NiAgPI in R3m
functional: DFT (PBEsol)
remark: without LO-TO splitting
highest Γ-point phonon frequency: 399 cm-1

LiO$_{4}$I in I4$_{1}$/a
functional: DFT (PBE)
remark: without LO-TO splitting
highest Γ-point phonon frequency: 808 cm-1

PbSrTiZrO6 in F-43m, on the lattice of BaSrTiZrO6
functional: DFT (PBEsol)
remark: without LO-TO splitting
highest Γ-point phonon frequency: 805 cm-1

InAlN$_{2}$ in P$\bar{4}$m2
functional: revPBE
remark: without LO-TO splitting
highest Γ-point phonon frequency: 607 cm-1

MoNbSSe$_{3}$ in P3m1
functional: GFN1-xTB (tight binding)
remark: without LO-TO splitting
highest Γ-point phonon frequency: 350 cm-1

S in P3$_{1}$21
functional: vdW-DF-cx
remark: without LO-TO splitting
highest Γ-point phonon frequency: 450 cm-1
experiment: S (orthorhombic (rhombic), Fddd): highest zone-centre phonon 477 cm⁻¹ (100 K, Raman-active Ag internal mode, Raman scattering)

TaZrSi$_{4}$ in Amm2
functional: SevenNet-0 (machine-learned potential)
remark: without LO-TO splitting
highest Γ-point phonon frequency: 363 cm-1

TaVCN in P-6
functional: PET-OMat-S (machine-learned potential)
remark: without LO-TO splitting
highest Γ-point phonon frequency: 787 cm-1

β-cristobalite SiO$_{2}$ in Fd$\bar{3}$m
functional: PET-OMAD-S+D3(BJ) (machine-learned potential)
remark: without LO-TO splitting
highest Γ-point phonon frequency: 1187 cm-1
experiment: SiO2 (rutile (stishovite), P42/mnm): highest zone-centre phonon 967 cm⁻¹ (Raman scattering)

MgBeO2 in P3m1, +1.5% uniaxial strain along [1-100]
functional: DFT (PBEsol)
remark: without LO-TO splitting
highest Γ-point phonon frequency: 842 cm-1

ZrTe$_{2}$ in P$\bar{3}$m1
functional: r2SCAN+rVV10
remark: without LO-TO splitting
highest Γ-point phonon frequency: 216 cm-1

GaCuSTe in R3m
functional: DFT (PBEsol)
remark: without LO-TO splitting
highest Γ-point phonon frequency: 377 cm-1